Sr2YTaO6 [R-3]
functional: r2SCAN meta-GGA
atomic volume: 14.2 Å³ per atom
measured: Sr2YTaO6 (P21/c): volume 14.04 Å³/atom (293 K, diffraction)

ZnSc2S4 [Fd-3m]
functional: HSE06+D3
atomic volume: 19.9 Å³ per atom

LiScAgSi2 [I-4m2]
functional: r2SCAN meta-GGA
atomic volume: 16.4 Å³ per atom

YIn3Cl6 [P21]
functional: r2SCAN+rVV10
atomic volume: 29.6 Å³ per atom

La2GdNi6 [I41/amd]
functional: r2SCAN meta-GGA
atomic volume: 15.9 Å³ per atom

Sr2AgZn2P3 [P63/mmc]
functional: r2SCAN meta-GGA
atomic volume: 21.8 Å³ per atom

low-cristobalite AlPO4 [C2221]
functional: r2SCAN meta-GGA
atomic volume: 14.7 Å³ per atom
measured: AlPO4 (P3121): volume 12.89 Å³/atom (diffraction)

GdMnSi [P4/nmm]
functional: DFT (PBE)
atomic volume: 18.7 Å³ per atom

CsAg2F5 [C2/c]
functional: r2SCAN meta-GGA
atomic volume: 18.5 Å³ per atom

TiVSi [Pnma]
functional: r2SCAN meta-GGA
atomic volume: 14.3 Å³ per atom

BaTcSi [P4/nmm]
functional: optB86b-vdW
atomic volume: 24.3 Å³ per atom

changchengite (BiIrS)
functional: r2SCAN meta-GGA
atomic volume: 19.7 Å³ per atom

OsSn2 [Fm-3m]
functional: DFT (PBE)
atomic volume: 22.1 Å³ per atom

InI [Cmcm]
functional: DFT (PBE)
atomic volume: 39.2 Å³ per atom
measured: volume 37.35 Å³/atom (diffraction)

Si2H6IBr [P21]
functional: r2SCAN+D4
atomic volume: 18.6 Å³ per atom

RbFe2SbTe2 [Cmcm]
functional: DFT (PBE)
atomic volume: 30.9 Å³ per atom